Calculated properties

Calculations on Pd3AuSn6 [R-3m] with r²SCAN yield a formation enthalpy of -0.33 eV/atom.
Calculations on a (11-20)-oriented Hf2TiSiC4 surface [P3m1] (d_slab = 6.8 Å) with vdW-DF3-opt1 (remark: doubtful: it includes the strain energy of another functional's geometry) yield a γ_surf of 1.83 J/m^2.
With HSE, we obtain for the S_F defect (next to 1 Al) in weberite (Na2MgAlF7) (substitution level 1/28) a substitution energy E_sub of 6.01 eV.
Calculations on Zn substituting for Si in La2Ni2GeSi [P4mm] (1 in 4) with r²SCAN+rVV10+SOC yield a substitution energy E_sub of 1.15 eV.
Calculations on a (11-20)-oriented Ru2CoNi surface [R-3m] (d_slab = 7.8 Å) with HSE (remark: doubtful: it includes the strain energy of another functional's geometry) yield a γ_surf of 2.25 J/m^2.
Calculations on NbSeI3 [C2/c] with rVV10 (remark: doubtful: it relaxed to a cell whose proportions differ from the given one's by over 8%) yield a calculated max. energy gap near EF of 0.564 eV and a calculated energy separation between the highest filled and lowest empty states of 0.564 eV.
Calculations on the (110) surface of Ni3InAl2 [P4/mmm] (8.3 Å film) with GAM yield a D(E) averaged from about 0.2 eV below to about 0.2 eV above EF of 0.487 states/eV per atom.
With HISS, we obtain for a (100)-oriented LaPtGe3 surface [I4mm] (d_slab = 6.7 Å) a D(E) averaged from about 0.2 eV below to about 0.2 eV above EF of 0.391 states/eV per atom.
Calculations on Ba6NiCu [P-31c] with SevenNet-l3i5 (machine-learned potential) yield a formation enthalpy of -0.04 eV/atom.
With HSE, we obtain for the Cd_Ga defect (site 2 of 2) in In2Ga3N5 [Imm2] (substitution level 1/9) (remark: doubtful: the run may have ended in a false, metastable or unconverged electronic or spin state) a calculated max. energy gap near EF of 1.056 eV, a calculated energy separation between the highest filled and lowest empty states of 0.000 eV, a M_tot per cell of 0.500 μ_B and a largest on-site spin moment of 0.152 μ_B. When In2Ga3N5 (alloy, P63mc) is measured, the band gap is 2.05 eV (film, optical transmission).
With r²SCAN, we obtain for Co substituting for Cu in orthorhombic CuGeO3 [Pmma] (1 in 6) (remark: not the ground state) a M_tot per cell of 8 μ_B and a largest on-site spin moment of 2.606 μ_B.
With EAM (force field), we obtain for Ti6NiAg3Al2 [I4mm] a transverse sound velocity vt of the polycrystalline aggregate of 2.230 km/s and a θD^el of 290.1 K.
Calculations on Y3NiGa3Sn2 [P-62m] with GGA-PBEsol yield a formation enthalpy of -0.68 eV/atom.
With WC, we obtain for a neutral Zr vacancy in ZrRh2Cu [Fm-3m] (32-atom cell) a D(E) averaged from about 0.4 eV below to about 0.4 eV above EF of 0.800 states/eV per atom.
Calculations on Mg2HgZn2Te5 [Imm2] with HSE yield a calculated energy gap of 1.76 eV.
With HSE, we obtain for Fe5Sb3As [Imm2] (remark: doubtful: it includes the strain energy of another functional's geometry) a formation enthalpy of 0.06 eV/atom.
With HSE, we obtain for the (11-20) surface of CdBiSb [P3m1] (10.6 Å film) (remark: doubtful) a D(E) averaged from about 0.2 eV below to about 0.2 eV above EF of 0.314 states/eV per atom.
Calculations on a (110)-oriented silver astatide surface [F-43m] (d_slab = 14.1 Å) with r²SCAN (remark: doubtful: the cells may differ in a second way, such as a distortion that only some of them made, so their differences needn't come from the stated change) yield a calculated energy gap of 1.27 eV.
With DFT-LDA, we obtain for Sc2InAlC [P4/mmm] a D(E) averaged from about 0.4 eV below to about 0.4 eV above EF of 0.257 states/eV per atom.
Calculations on melilite-type Be2Nd2SiO7 with HLE17 yield a largest on-site spin moment of 2.774 μ_B.
With HSE, we obtain for Au substituting for Mg in Mg2SnGeN4 [Pmn21] (1 in 8) a calculated energy separation between the highest filled and lowest empty states of 1.123 eV, a M_tot per cell of 1 μ_B and a largest on-site spin moment of 0.333 μ_B.
Calculations on the Sb_As defect in CaYNi2As2 [P-3m1] (25% Sb-doped) with r²SCAN yield a unit cell dimension a of 4.075 Å, a lattice parameter c of 8.147 Å, an average distance from the dopant site to its 3 nearest neighbors of 2.381 Å and an atomic volume change ΔΩ/Ω0 of 4.371 %.
Calculations on the Ru_Rh defect in Y2Ir3Rh [R-3m] (substitution level 1/4) with MACE-MPA-0 (machine-learned potential) yield a substitution energy E_sub of 0.61 eV.
With rev-vdW-DF2, we obtain for TiCu3 [Pmmn] a D(E) averaged from about 0.2 eV below to about 0.2 eV above EF of 0.684 states/eV per atom.
With r²SCAN+rVV10, we obtain for a two-dimensional structure of CrPS3Te [C2/m] (number of layers: 1) an ionization potential of 6.09 eV.
With TM, we obtain for the Ga_In defect (4-fold site) in indium dibromide [Pnna] (substitution level 1/16) (remark: doubtful: it includes the strain energy of another functional's geometry) a substitution energy E_sub of -0.14 eV.
With OFR2, we obtain for Sr2Ag4SbAs3 [P-4m2] a D(E) averaged from about 0.4 eV below to about 0.4 eV above EF of 0.249 states/eV per atom.
Calculations on the (110) surface of Ti2WRh [P4/mmm] (4.4 Å film) with r²SCAN yield a γ_surf of 2.50 J/m^2.
Calculations on Cd2TaNbO7 [Cm] with SevenNet-l3i5 (machine-learned potential) yield a shear modulus (VRH average) of 25.78 GPa, a Hill-averaged Young's modulus of 70.96 GPa, a maximum phonon frequency at Γ (simulation cell) of 871.0 cm⁻¹, an excess enthalpy over a mechanical mixture of C2/m Cd2Nb2O7 and C2/m Cd2Ta2O7 of -0.549 meV per atom, a Poisson's ratio (Voigt–Reuss–Hill average) of 0.377 and a longitudinal wave speed cL in a polycrystal of 4.767 km/s.
With r²SCAN+SOC, we obtain for the In_Pd defect (site 3 of 3) in Pd5Sn [C2/m] (substitution level 1/30) a D(E) averaged from about 0.4 eV below to about 0.4 eV above EF of 0.582 states/eV per atom.
With GGA-PBEsol, we obtain for a (101)-oriented Ba3Y2O6 surface [I4/mmm] (d_slab = 8.5 Å) an EA of 1.34 eV.
Calculations on CsAuC2 [P4/mmm] with HSE yield a unit cell dimension a of 4.843 Å, a lattice parameter c of 5.206 Å, a mass density of 4.812 g/cm3, an average nearest-neighbor distance ⟨dNN⟩ of 1.984 Å and a shortest interatomic contact of 1.235 Å.